Q: What does r2SCAN with spin–orbit coupling give for RbKSb2S4 [C2, monoclinic]?
A: The r2SCAN gap with SOC is 1.80 eV.

Task: estimate the r2SCAN with spin–orbit coupling result for LiZnCl3 [Cmc21, orthorhombic].
Answer: r2SCAN gap with SOC 4.98 eV

Q: What does r2SCAN with spin–orbit coupling give for K2InGaBr4 [P2/m, monoclinic]?
A: The r2SCAN gap with SOC is 2.83 eV.

Q: What does r2SCAN with spin–orbit coupling give for Mg2Al2S5 [P-3m1, trigonal]?
A: The r2SCAN gap with SOC is 2.44 eV.

Q: What does r2SCAN with spin–orbit coupling give for Ba6Y2Al4O15 [P2/c, monoclinic]?
A: The r2SCAN gap with SOC is 4.59 eV.

Task: estimate the r2SCAN with spin–orbit coupling result for Fr5RbF6 [C2/m].
Answer: r2SCAN gap with SOC 5.12 eV

Q: What does r2SCAN with spin–orbit coupling give for Sc2PoS2 [Immm, orthorhombic]?
A: The r2SCAN gap with SOC is 0.36 eV.

Q: What does r2SCAN with spin–orbit coupling give for NaLiTeS3 [P21/m, monoclinic]?
A: The r2SCAN gap with SOC is 1.05 eV.

Task: estimate the r2SCAN with spin–orbit coupling result for RbLaMgSe3 [Cmcm, orthorhombic].
Answer: r2SCAN gap with SOC 2.84 eV

Task: estimate the r2SCAN with spin–orbit coupling result for C17H17N3O2 [Pc].
Answer: r2SCAN gap with SOC 2.38 eV

Task: estimate the r2SCAN with spin–orbit coupling result for C10H18O4 [P-1, triclinic].
Answer: r2SCAN gap with SOC 3.57 eV

Task: estimate the r2SCAN with spin–orbit coupling result for In2Se3 (indium sesquiselenide) [I41md, tetragonal].
Answer: r2SCAN gap with SOC 1.73 eV
In experiments on In2Se3 (phase not stated), the band gap is 1.29 eV (indirect).

Q: What does r2SCAN with spin–orbit coupling give for C16H19NO2 [P21]?
A: The r2SCAN gap with SOC is 3.89 eV.

Task: estimate the r2SCAN with spin–orbit coupling result for K7SrY2B15O30 [R32, rhombohedral].
Answer: r2SCAN gap with SOC 5.06 eV

Task: estimate the r2SCAN with spin–orbit coupling result for MgCd3Te4 [P-43m].
Answer: r2SCAN gap with SOC 1.41 eV

Q: What does r2SCAN with spin–orbit coupling give for Cs4Rb3KBr8 [R-3m]?
A: The r2SCAN gap with SOC is 4.81 eV.

Task: estimate the r2SCAN with spin–orbit coupling result for LaInS3 [P21/m, monoclinic].
Answer: r2SCAN gap with SOC 1.52 eV

Q: What does r2SCAN with spin–orbit coupling give for Rb3K3PbBr8 [R-3m]?
A: The r2SCAN gap with SOC is 3.65 eV.

Task: estimate the r2SCAN with spin–orbit coupling result for Cs2Te5 [Cmcm].
Answer: r2SCAN gap with SOC 0.50 eV

Task: estimate the r2SCAN with spin–orbit coupling result for TlBaClF4 [C2/m, monoclinic].
Answer: r2SCAN gap with SOC 3.48 eV

Task: estimate the r2SCAN with spin–orbit coupling result for Ba2TiOF6 [Cc, monoclinic].
Answer: r2SCAN gap with SOC 4.44 eV

Task: estimate the r2SCAN with spin–orbit coupling result for CaFe2O4-type strontium yttrate.
Answer: r2SCAN gap with SOC 4.29 eV
Experimentally, SrY2O4 (Pnma) has a band gap of 6.1 eV (vacuum-ultraviolet reflectance).

Q: What does r2SCAN with spin–orbit coupling give for NaCa2Al2(PO4)2(OH)F4·2H2O [P21/m, monoclinic]?
A: The r2SCAN gap with SOC is 6.43 eV.

Q: What does r2SCAN with spin–orbit coupling give for SrCa2H6 [Immm, orthorhombic]?
A: The r2SCAN gap with SOC is 0.79 eV.

Q: What does r2SCAN with spin–orbit coupling give for Rb2CuCl3 [Pnma, orthorhombic]?
A: The r2SCAN gap with SOC is 2.50 eV.

Q: What does r2SCAN with spin–orbit coupling give for Cs2LiScAs2 [Ibam, orthorhombic]?
A: The r2SCAN gap with SOC is 1.38 eV.

Q: What does r2SCAN with spin–orbit coupling give for FrAs4O6I [P6/mmm, hexagonal]?
A: The r2SCAN gap with SOC is 2.92 eV.

Task: estimate the r2SCAN with spin–orbit coupling result for ZnBe2F6 [C2/c, monoclinic].
Answer: r2SCAN gap with SOC 6.70 eV

Task: estimate the r2SCAN with spin–orbit coupling result for Cs2ZnSiO4 [Cmc21, orthorhombic].
Answer: r2SCAN gap with SOC 4.12 eV

Task: estimate the r2SCAN with spin–orbit coupling result for K4Ba2SnP4 [Cc, monoclinic].
Answer: r2SCAN gap with SOC 1.12 eV

Task: estimate the r2SCAN with spin–orbit coupling result for Ag2ZnF4 [Pbam].
Answer: r2SCAN gap with SOC 1.17 eV

Q: What does r2SCAN with spin–orbit coupling give for RbKGa2H8 [R-3, rhombohedral]?
A: The r2SCAN gap with SOC is 5.36 eV.